Calculated properties

| crystal | space group | case | method | remark | result | measured |
|---|---|---|---|---|---|---|
| K2CaCl4 | C2/m | -1% biaxial strain in the (010) plane | MACE-MPA-0 (machine-learned potential) | - | ΔE vs. the undeformed cell 0.641 meV per atom; average in-plane stress (σ_xx + σ_yy)/2 (tensile > 0) -0.356 GPa | - |
| trigonal GaAl2NP2 | P3m1 | ε_biax = -1% in the (0001) plane | r²SCAN | - | theoretical E_gap 0.5 eV | - |
| cubic Sr3AlO | Pm-3m | - | vdW-DF-C09 | without LO-TO splitting | ω_max(Γ) 247 cm⁻¹ | - |
| cubic perovskite cesium magnesium chloride | - | - | PBEsol+D3(BJ) | - | mean atomic volume 24 A^3/atom | - |
| cubic Mg6ZnAl | Pm-3 | - | MS-PBEl | doubtful | mean density of states in a window of roughly ±0.2 eV centred on E_F 0.313 states/eV per atom | - |
| C54-titanium disilicide | - | -3.6% equibiaxial strain in (001), other strain components zero | MS-PBEl | - | theoretical E_gap 0.0 eV | unstrained TiSi2 (Fddd): band gap 0 eV (a metal, no gap) |
| orthorhombic CaLaSi2 | Cmcm | - | r²SCAN | - | electron-phonon coupling strength λ 0.380; electron mean free path at room temperature 5.396 nm | - |
| tetragonal germanium disulfide (GeS2) | I-42d | uniaxially strained by -1.2% along [110] | r²SCAN | - | ΔE vs. the undeformed cell 0.313 meV per atom; uniaxial normal stress (compression negative) -0.252 GPa | - |
| rhombohedral Ba2SrY4O9 | R3 | - | DD-RSH-CAM | - | theoretical E_gap 6.4 eV | - |
| rhombohedral ZnAlAsSe | R3m | - | r²SCAN | - | mean atomic volume 23 A^3/atom | - |
| SrLiAs | P63/mmc | - | GGA-PBEsol | - | effective mass of electrons 0.40 m0 | - |
| monoclinic BaIn2Te2Se2 | C2 | - | r2SCAN+SOC | - | hole effective mass (harmonic mean over directions) 0.606 m0; mixing energy relative to BaIn2Te4 and BaIn2Se4 in the I422 structure 13.58 meV per atom | - |
| Ba2HFCl2 | P-4m2 | - | r²SCAN | doubtful | hole effective mass (harmonic mean over directions) 3.864 m0 | - |
| Ni2Ag3 | R-3m | on the lattice of Pt2Ag3 | EAM (force field) | without LO-TO splitting | ω_max(Γ) 182 cm⁻¹ | - |
| rhombohedral Pb3MgSe2Te2 | R3m | ε_biax = +2% in the (10-10) plane | HSE | - | mean atomic volume 30 A^3/atom | - |
| Mg2CdZnO4 | R3m | - | r2SCAN+D4 | - | hole effective mass (harmonic mean over directions) 1.166 m0 | - |
| HfTiGe2O8 | I-4 | - | LDA | - | mean atomic volume 10 A^3/atom | - |
| tetragonal HfPt5Al | P4/mmm | - | GGA-PBEsol | - | mean atomic volume 16 A^3/atom | - |
| YAgSeS | P3m1 | -1% biaxial strain in the (0001) plane | r²SCAN | without LO-TO splitting | ω_max(Γ) 331 cm⁻¹ | - |
| TiCuGe | P4/nmm | - | SevenNet-l3i5 (machine-learned potential) | - | second-order elastic constant C44 52.55 GPa; Poisson's ratio (Hill) 0.330; polycrystalline longitudinal elastic wave velocity v_l 5.455 km/s; polycrystalline shear wave velocity 2.748 km/s; Debye temperature from elastic wave velocities 373.1 K | - |
| Ni2CuMg3 | P-3m1 | - | EAM (force field) | - | second-order elastic constant C11 134.7 GPa; second-order elastic constant C12 69.70 GPa; second-order elastic constant C13 48.87 GPa; second-order elastic constant C33 157.5 GPa; second-order elastic constant C44 15.15 GPa | - |
| Ti2Pb | Cmcm | - | HSE | doubtful: it relaxed to a cell whose proportions differ from the given one's by over 8% | theoretical E_gap 0.0 eV | - |
| rhombohedral VSnO2 | R-3m | - | HISS | - | theoretical E_gap 0.0 eV | - |
| monoclinic Cd2OS | Cm | - | r²SCAN | - | mean atomic volume 20 A^3/atom | - |
| In3Ga5P2As6 | R3m | +1.6% biaxial strain in the (0001) plane | r2SCAN+rVV10 | - | theoretical E_gap 0.3 eV | - |
| RhSn2 | I4/mcm | - | GGA-PBEsol | - | mean atomic volume 19 A^3/atom | volume 19.37 Å³/atom (diffraction) |
| rhombohedral Co3RuGeSi3 | R3 | - | PET-OMat-S (machine-learned potential) | - | polycrystalline shear modulus in the Voigt-Reuss-Hill approximation 93.73 GPa; modulus of elasticity (Hill average) 242.6 GPa; second-order elastic constant C11 316.2 GPa; second-order elastic constant C12 129.7 GPa; second-order elastic constant C13 132.7 GPa; second-order elastic constant C33 344.7 GPa | - |
| monoclinic Zr2P2O | C2/m | ε_biax = -3% in the (100) plane | SG4 | - | mean atomic volume 17 A^3/atom | - |
| monoclinic PbCd3Se3S | Cm | - | SevenNet-0+D3(BJ) (machine-learned potential) | - | polycrystalline shear wave velocity 1.123 km/s; Debye temperature from elastic wave velocities 122.1 K | - |
| tetragonal WCuAl2 | I4/mmm | - | HSE | - | theoretical E_gap 0.0 eV | - |
| rhombohedral Sr2RhAl | R3m | - | GGA-PBEsol | doubtful | c-axis Drude plasma frequency 3.314 eV | - |
| tetragonal CaZnGe | P4/nmm | same cell size and shape as CaZnSn | r²SCAN | doubtful | intrinsic resistivity at 300 K 83 μΩ·cm | - |